Computed values

ZrSiTe in P4/nmm, on the lattice of ZrSiSe; PBEsol; elastic constant C33 230.2 GPa; elastic constant C44 124.3 GPa; Poisson's ratio (Hill average) 0.254; longitudinal speed of sound in a polycrystal 6.384 km/s; transverse speed of sound in a polycrystal 3.667 km/s; elastic Debye temperature 462.9 K
2H-MoSe2 in P6_3/mmc, at 1 gigapascals; GFN1-xTB (tight binding) (remark: doubtful: it relaxed to a cell whose proportions differ from the given one's by over 8%); elastic constant C33 88.51 GPa; elastic constant C44 7.66 GPa [lab value: MoSe2 (P63/mmc) at ambient pressure: C33 = 54.9 GPa (femtosecond pump-probe), C44 = 17.75 GPa (Raman spectroscopy)]